tetragonal B3N2As (I-4m2, No. 119), +2.25% uniaxial strain along [110] by DFT-PBEsol → computed band gap 0.64 eV
monoclinic CsSbO2 (C2/c, No. 15) by AM05 → volume 24.3 Å³ per atom
monoclinic ordered InTe0.5Se0.5 (Cm, No. 8), +1% uniaxial strain along [010] by r2SCAN+D3(BJ) → volume 30.1 Å³ per atom
rhombohedral ordered In0.75Ga0.25Se (R3m, No. 160) by PET-OMAD-S+D3(BJ) (machine-learned potential) → lowest optical phonon at the zone centre (negative if imaginary) 22.87 cm⁻¹
trigonal K2BaMnBr6 (P-3m1, No. 164) by SCAN+rVV10 → electron effective mass 1.07 electron masses
BaMg2ZnGa (I4mm) by AM05 → volume 25.3 Å³ per atom
monoclinic Sc2TiIr3 (P2/m, No. 10) by SG4 → density of states within about 0.4 eV of the Fermi level 0.556 states/eV per atom
InGa2Al3P6 (P3m1) by LDA (VWN) → computed smallest direct gap 1.021 eV
spinel CdIn2O4, +1% uniaxial strain along [001] by vdW-DF-cx → volume 14.3 Å³ per atom; vs experiment: unstrained CdIn2O4 (Fd-3m): volume 13.75 Å³/atom (diffraction)
trigonal SrFe2Sb2 (P-3m1, No. 164) by HSE12s (remark: doubtful: it relaxed to a cell whose proportions differ from the given one's by over 8%) → magnetic moment 1.51 μB per atom
tetragonal CaRuGa2 (P4/mmm, No. 123) by PET-OMAD-S (machine-learned potential) → shear modulus (Hill average) 53.92 GPa, Young's modulus (Hill average) 134.9 GPa, elastic constant C11 155.2 GPa, elastic constant C12 59.33 GPa, elastic constant C13 67.86 GPa, elastic constant C33 115.9 GPa
IrPdCuGa (F-43m), at 10 GPa by DFT (r2SCAN) → volume 12.9 Å³ per atom
cubic Ba3ZnO (Pm-3m, No. 221) by AM05 → computed band gap 0.00 eV
tetragonal CaAu2Sn2 (I4/mmm, No. 139) by PET-OMat-S (machine-learned potential) (remark: without LO-TO splitting) → highest zone-center phonon 174 cm⁻¹
rhombohedral MgGa2Se4 (R-3m, No. 166) by rVV10 → bulk modulus 36 GPa
CdO (F-43m) by r2SCAN0 → computed band gap 1.87 eV; vs experiment: CdO (phase not stated): band gap 0.84 eV (low-temperature data where available)
Ga3Al2As3P2 (Cm), +1.5% shear strain between [001] and [010] by DFT-PBEsol → energy relative to the unstrained cell 0.870 meV/atom, shear stress 0.857 GPa
LiScCuAl (F-43m) by MACE-MPA-0 (machine-learned potential) → longitudinal speed of sound in a polycrystal 6.350 km/s, transverse speed of sound in a polycrystal 3.982 km/s, elastic Debye temperature 526.0 K
monoclinic RaSe2 (C2/c, No. 15) by DFT-PBEsol → bulk modulus 33 GPa
CdZn3S3Se (R3m) by DFT (r2SCAN) → hole mass (harmonic mean over directions) 0.427 m_e
hexagonal ScTiSnN (P-6m2, No. 187) by DFT (LDA) (remark: doubtful: it includes the strain energy of another functional's geometry) → formation energy -1.45 eV per atom
cubic Ti7Ir (Pm-3, No. 200) by PET-MAD-S 1.6 (machine-learned potential) → lowest optical phonon at the zone centre (negative if imaginary) 104.7 cm⁻¹
orthorhombic CaFe2O3 (Immm, No. 71) by hybrid DFT (HSE06) → magnetic moment 1.33 μB per atom
trigonal MgZn2As2 (P-3m1, No. 164) by MS2 (remark: doubtful: it includes the strain energy of another functional's geometry) → formation energy -0.32 eV per atom